crystal; symmetry; case; theory; remark; average volume per atom [A^3/atom]; experiment
tantala; Cmmm; uniaxial [100] strain of +0.8%; PET-MAD-S 1.6+D3(BJ) (machine-learned potential); -; 13.8; unstrained Ta2O5 (Pmmm): volume 12.73 Å³/atom (diffraction)
ThIr2Si2; P4/nmm; -; PBEsol; -; 17.0; -
SnGePb3; Cm; -; PBEsol; -; 35.6; -
fluorite-type CoSi2; Fm-3m; +2.4% uniaxial strain along [111]; LDA; -; 12.3; unstrained CoSi2 (Fm-3m): volume 12.87 Å³/atom (diffraction)
ZrTa7C8; P2/m; at 7.5 gigapascals; PBEsol; -; 10.9; -
molybdenum(VI) oxide; Ama2; -; PBE+D3(BJ); -; 15.4; MoO3 (Pnma): volume 12.69 Å³/atom (diffraction)
lithium chromium titanate; Imma; -; PBE+U; -; 10.7; -
Si2CO6; C2; -; PBE; -; 10.7; -
In3TeSeS; Cm; at 1.5 gigapascals; PBE+D3(BJ); -; 29.0; -
AgS; C2/c; -; PBEsol; -; 19.0; -
hafnium tetrachloride; P2/c; -; PET-OMAD-S+D3(BJ) (machine-learned potential); -; 25.4; volume 27.35 Å³/atom (diffraction)
Pb3SeTe2; P-3m1; at 1 gigapascals; PET-OMat-S (machine-learned potential); -; 32.8; -
YReOs2Si2; Cmmm; at 1.5 GPa; PBE; -; 16.4; -
L12 NbRu3; -; at 2.5 gigapascals; r²SCAN+rVV10; -; 14.3; -
Pt3Zn3Ga2; Pmm2; -; PET-OMat-S (machine-learned potential); -; 15.3; -
2H-tin(IV) sulfide; -; -; r²SCAN+D3(BJ); -; 22.9; -
ordered Ga0.875Al0.125Sb; Pmm2; -; LDA; -; 27.9; -
Li4ZrTiSi2O10; P4mm; -; PBEsol; -; 10.5; -
C15 ScAl2; Fd-3m; at 2.5 gigapascals; PET-OMAD-S (machine-learned potential); -; 17.2; -
CsNaPb2F6; R3; -; LAK; -; 19.3; -
lithia; Fm-3m; +1.2% isotropic strain within the (001) plane; rigid-ion Morse (force field); -; 8.3; unstrained Li2O (Fm-3m): volume 8.19 Å³/atom (diffraction)
CdSiNSb; P3m1; -; r2SCAN; -; 21.2; -
MnZn; Pm-3m; -; LDA; not the ground state; 12.2; -
cubic aluminum antimonide; -; -; PBE; -; 30.1; volume 28.86 Å³/atom (diffraction)